DFT results

PBE+D3(BJ) gives a 2D slab of trigonal TiS2 in P-3m1, #164 (3-layer) a cleavage energy of 0.56 J m-2. HSE06 hybrid DFT predicts that a (101) slab of tetragonal PtS (thickness t = 12.1 Å) has a computed minimum direct band gap of 1.657 eV. When bulk PtS (P42/mmc) is measured, the band gap is 1.4 eV (powder, diffuse reflectance). MACE-MPA-0 (machine-learned potential) predicts that a (11-20) slab of hexagonal WN in P-6m2, #187 (thickness t = 11.5 Å) has a γ_surf of 2.25 J m-2. DFT-LDA predicts that tetragonal FeCo2Ni in P4/mmm, #123 (remark: doubtful: it includes the strain energy of another functional's geometry) has a heat of formation of 0.04 eV per atom. r2SCAN meta-GGA gives monoclinic Ge2BiSbTe2Se3 in Cm, #8 (remark: doubtful: it includes the strain energy of another functional's geometry) a ΔH_mix relative to Ge2BiSbTe5 (Cm) and Ge2BiSbSe5 (Cm) of -1.329 meV atom⁻¹. bond-order (force field) gives rhombohedral CdZnTe2 in R3m, #160 an average volume per atom of 30.7 Å3/atom. vdW-DF-C09 gives a sheet of VOClBr in Imm2 (3 layers) a DOS near E_F (about ±0.2 eV) of 0.439 states/eV per atom, an electron spin polarization in an energy window around E_F of 99.87 % and a maximum local spin moment of 1.122 μ_B. DFT (PBEsol) predicts that a (111)-oriented film of La2MnGa6 (film thickness ~10 Å, plane indexed on the ordered lattice) has a net spin moment of 0.22 μB per atom. DFT (PBEsol) predicts that Bi on the Ge site in tetragonal GeFe2O4 in I41/amd, #141 (substituted fraction x = 1/4) (remark: doubtful) has a substitution energy E_sub of 1.90 eV. DFT (PBEsol) gives a neutral Mo vacancy in MoWSi4 in Cmmm (36-atom cell, from the pure elements) a formation enthalpy of 3.78 eV. WC predicts that rhombohedral YBiAlGaO6 in R3, #146 (remark: doubtful: it includes the strain energy of another functional's geometry) has a heat of formation of -2.51 eV per atom. DFT (PBE) gives MoW2Fe3Ge2 in Pmmm a heat of formation of 0.15 eV per atom. DFT-LDA predicts that the (11-20) surface of InAl2N3 in P3m1 (9.8 Å film) has a VBM depth below vacuum of 5.45 eV. DFT (PBEsol) predicts that a (11-20) slab of delafossite AgInO2 (thickness t = 4.9 Å) has a nearest-neighbor distance averaged over all atoms of 2.041 Å, an extent of the slab's atomic coordinates along the surface normal of 3.274 Å and a shortest interatomic distance of 2.011 Å. DFT-LDA gives a (110) slab of orthorhombic ZrSnS4 in Imma, #74 (thickness t = 10.2 Å) a γ_surf of 0.47 J m-2. PET-MAD-S 1.6 (machine-learned potential) predicts that a (010) slab of monoclinic TaNbGa6 in C2/m, #12 (thickness t = 9.6 Å) has a γ_surf of 1.62 J m-2.